Experiment gives MnH2Se2O8 (P21/c) a volume of 12.77 Å³/atom (diffraction). r2SCAN+U predicts that MnH2Se2O8 [P21/c] has a cell volume per atom of 12.9 Å³/atom.

r2SCAN+U gives Cs2UTeI5 [I4mm] a cell volume per atom of 47.3 Å³/atom.

r2SCAN gives NaTlMgF6 [P42nm] a cell volume per atom of 13.5 Å³/atom.

r2SCAN+rVV10 predicts that PbLa2Br2 [R-3m] has a cell volume per atom of 35.9 Å³/atom.

r2SCAN+rVV10 gives ZrInSb [P4/nmm] a cell volume per atom of 24.4 Å³/atom.

r2SCAN predicts that Ta4MnSi [P4/mcc] has a cell volume per atom of 16.2 Å³/atom.

r2SCAN+U gives Mg14FeCrO16 [Pmmm] a cell volume per atom of 9.5 Å³/atom.

r2SCAN+rVV10 predicts that Rb4Ce3SbSe8 [R-3m] has a cell volume per atom of 32.3 Å³/atom.

r2SCAN predicts that ThCr2Si2-type PrNi2As2 [I4/mmm] has a cell volume per atom of 16.9 Å³/atom.

r2SCAN+rVV10 gives K3Ce3PaSe8 [R-3m] a cell volume per atom of 32.9 Å³/atom.

r2SCAN gives NiPd5Zn4 [P4/mmm] a cell volume per atom of 13.7 Å³/atom.

r2SCAN gives AgSbOSe [P21] a cell volume per atom of 22.6 Å³/atom.

r2SCAN+rVV10 predicts that SbOF3 [P42/mnm] has a cell volume per atom of 13.0 Å³/atom.

r2SCAN predicts that Ag3AlF6 [Fm-3m] has a cell volume per atom of 13.8 Å³/atom.

r2SCAN predicts that Sr2Mg5Ga3 [Cmc21] has a cell volume per atom of 24.6 Å³/atom.

r2SCAN predicts that Sc3TaRu4 [I4/mmm] has a cell volume per atom of 16.1 Å³/atom.

r2SCAN+rVV10 gives C13H11AgClN3 [P-1] a cell volume per atom of 10.3 Å³/atom.

r2SCAN predicts that Na3Ca3ReO8 [R-3m] has a cell volume per atom of 14.0 Å³/atom.

r2SCAN gives SrCa2LaPt [P4/mmm] a cell volume per atom of 38.3 Å³/atom.

r2SCAN gives Ag5ZnGa8 [I-4] a cell volume per atom of 18.2 Å³/atom.

r2SCAN+U gives RbPb2PuO6 [R3] a cell volume per atom of 18.4 Å³/atom.

r2SCAN+U predicts that Ba2Co2AlF11 [P32] has a cell volume per atom of 13.7 Å³/atom.

r2SCAN predicts that Sr2AuGa [Amm2] has a cell volume per atom of 30.4 Å³/atom.

r2SCAN predicts that Mn2NiRh5 [Pbam] has a cell volume per atom of 13.3 Å³/atom.